hybrid DFT (HSE06) predicts that GaZn2PN4 (I-4) has a calculated least direct gap of 4.41 eV, a calculated band gap with spin-orbit coupling of 3.85 eV, a density of 5.62 g/cm³ and an energy above competing phases of 15 meV/atom.
DFT (r2SCAN) predicts that HfZrTa2N6 (Amm2) has a density of 10.71 g/cm³, an energy above competing phases of 18 meV/atom, a cohesive energy of 7.19 eV/atom and a states at Fermi level of 0.03 per eV per atom.
the study of a defect in HSE06 (with r2SCAN+rVV10's lattice and size correction) gives a missing S atom in GeSeS (I212121) a defect's acceptor level by HSE06, above the valence-band top of 1.99 eV, a distance of the S vacancy's deepest level from a band edge, by HSE06 of 0.83 eV and a defect's donor level by HSE06, below the conduction-band bottom of 2.35 eV.
DFT (r2SCAN) gives the (010) surface of La8PdTa6MoO32 (P1) a surface energy of 1.21 J/m2.
DFT (r2SCAN) predicts that BaTb2O4 (Cmcm) has a shear modulus of 58 GPa and a Young's modulus of 150 GPa.
r2SCAN+rVV10 predicts that W3SbSe5 (Cm) has a formation energy of -0.38 eV/atom.
hybrid DFT (HSE06) predicts that RhBi3Ag20F32 (I-42m) has a calculated band gap of 2.35 eV.
hybrid DFT (HSE06) gives La9Si6O26 (P3) a calculated least direct gap of 1.79 eV.
r2SCAN+rVV10 predicts that In2Ba6O (C2/m) has a volume of 38.9 Å³/atom.
DFT (r2SCAN) gives ordered Sn0.75Ge0.25O2(110) (C2/c) a surface energy of 1.42 J/m2.
DFT (r2SCAN) predicts that TaCeC2(103) (Pnma) has a surface energy of 2.00 J/m2.
DFT (r2SCAN) predicts that Al3Co3La (P4/nmm) has a formation energy of -0.40 eV/atom.
r2SCAN+rVV10 predicts that CaHf8Sn7S24 (Pm) has a volume of 23.3 Å³/atom.
r2SCAN+rVV10 predicts that Sc3Gd2Rb5O10 (Cmcm) has a largest atomic moment of 6.84 μB, a magnetisation of 0.00 T and a lead of parallel spins over the best other order of -2 meV per magnetic atom.
DFT (r2SCAN) gives WTiN2 (P63/mmc) a formation energy of -1.09 eV/atom.
DFT (r2SCAN) gives Pt3Ni2Mn(101) (P4/mmm) a surface energy of 2.29 J/m2.
hybrid DFT (HSE06) predicts that InLaSrS4 (Pnma) has a calculated least direct gap of 2.61 eV and a calculated band gap with spin-orbit coupling of 2.56 eV.
DFT (r2SCAN) gives Hf3Si21N32 (P-6) a volume of 10.8 Å³/atom.
DFT (r2SCAN) gives Rh4SrSi3 (P4/mmm) a volume of 16.7 Å³/atom.
DFT (r2SCAN) predicts that Ta2CrBa2KO9 (P-3m1) has a bulk modulus of 178 GPa.
r2SCAN+rVV10 predicts that Be4CdTe5 (Imm2) has a formation energy of -0.44 eV/atom.
r2SCAN+rVV10 predicts that Rb15Ga(BF4)Br9Cl6 (R3m) has a density of 3.20 g/cm³, an energy above competing phases of 38 meV/atom and a cohesive energy of 3.49 eV/atom.
the study of adsorption in HSE06+D4 (starting from r2SCAN's structures) gives Mg2SrN2(01-11) (P-3m1) (remark: at this coverage) an adsorption energy of H by HSE06+D4 of -0.28 eV.
DFT (r2SCAN) gives Al2Ni3Mn3 (R3m) a density of 6.59 g/cm³, an energy above competing phases of 28 meV/atom, a cohesive energy of 4.25 eV/atom and a states at Fermi level of 0.67 per eV per atom.
hybrid DFT (HSE06) predicts that Al3AsS3 (Pmm2) has a calculated least direct gap of 2.74 eV.
DFT (r2SCAN) predicts that Al6Mg9Na8SiP16 (P1) has a volume of 20.8 Å³/atom.
DFT (r2SCAN) predicts that TcSn2La12SrO24 (R-3) has a calculated band gap of 1.14 eV.
DFT (r2SCAN) gives CuTi2Sb3 (P-4m2) a shear modulus of 54 GPa and a Young's modulus of 138 GPa.
DFT (r2SCAN) predicts that CuScSb (F-43m) has a magnetic moment of 0.00 μB/atom.
DFT (r2SCAN) predicts that Ti4P3 (I-43d) has a volume of 14.5 Å³/atom. In the lab, Ti4P3 (I-43d) shows a volume of 14.65 Å³/atom (diffraction).
DD-RSH-CAM with spin-orbit coupling predicts that As5H3S4 (P1) has a calculated band gap of 3.52 eV.
r2SCAN+rVV10 gives CaP2O6N2H6 (P21/c) a bulk modulus of 44 GPa.